1. Ba$_6$SnS$_8$ [#225]: PBEsol lowest ω$_{opt}$(Γ) (< 0 if imaginary) 48.28 cm⁻¹, optical anisotropy Δn (n$_e$ − n$_o$) 0.000
2. Al$_4$NP$_2$Sb [#115], +0.8% biaxial strain parallel to (110): HSE06 cell length a 3.825 Å, unit-cell parameter c 10.49 Å, density 3.307 g/cm3, average nearest-neighbor distance 2.272 Å, shortest P–neighbor distance in the first coordination shell 2.356 Å, distance from P to its farthest first-shell neighbor 2.360 Å
3. Nb6Ga2C [P4/mmm]: r2SCAN DOS near E$_F$ (about ±0.2 eV) 0.577 states/eV per atom
4. Ti$_5$Co [#123]: HSE06 magnetic moment 0.0 μ_B/atom
5. Cu$_3$Al [#139]: PBEsol ΔH$_f$ -0.2 eV/atom [measured: Cu3Al (phase not stated): formation enthalpy -16.8 kcal/mol (298 K)]
6. Al$_3$GaAsSb$_3$ [#25]: r2SCAN (remark: doubtful) conduction-band effective mass 0.17 m_0
7. MgLaPt$_2$Zn$_2$ [#164]: SevenNet-0 (machine-learned potential) incompressibility 89 GPa
8. ZnTe [F-43m]: PBEsol V/N 28 Å³/atom [measured: volume 28.22 Å³/atom (diffraction)]
9. Mg$_3$ZnSe$_2$Te$_2$ [#38]: MN15-L (remark: doubtful) harmonic average of the effective mass of holes over crystal directions 0.465 m_0
10. FeIr$_2$Rh$_2$ [#8]: LDA (remark: not the ground state; doubtful: it includes the strain energy of another functional's geometry) formation energy referenced to the I4/m phases of FeIr$_4$ and FeRh$_4$ -17.83 meV per atom
11. La$_2$AuSi [#47]: r2SCAN DOS near E$_F$ (about ±0.2 eV) 0.627 states/eV per atom, mean Fermi speed 3.986 10⁵ m/s, unscreened plasma energy averaged over polarisation directions 3.885 eV, ⟨ρλ⟩ (orientational average) 19.57 10⁻¹⁶ Ω m²
12. CrB-type YGe [#63], +0.8% biaxial strain parallel to (001): LDA V/N 22 Å³/atom
13. AlBP$_2$ [#160], -1% [0001] uniaxial strain: rSCAN computed bandgap 0.9 eV
14. RbZnP [P63/mmc], on the lattice of KZnP: rSCAN computed direct gap E$_g$,dir 1.425 eV
15. Hf$_2$RuZn [#225]: LDA DOS near E$_F$ (about ±0.2 eV) 0.550 states/eV per atom, mean Fermi speed 4.425 10⁵ m/s
16. delafossite LaCuO2 [R-3m]: PET-OMAD-S (machine-learned potential) V/N 18 Å³/atom [measured: volume 18.10 Å³/atom (diffraction)]